(H3O)NO3 (Pna21): theory against experiment

Volume: calculated: r2SCAN+rVV10 8.65 Å³/atom | expt.: 9.20 Å³/atom (diffraction)
Density: calculated: r2SCAN+rVV10 1.94 g/cm³ | expt.: 1.816 g/cm³ (orthorhombic, single crystal, 85 K, measured density); 1.764 g/cm³ (solid, 194 K)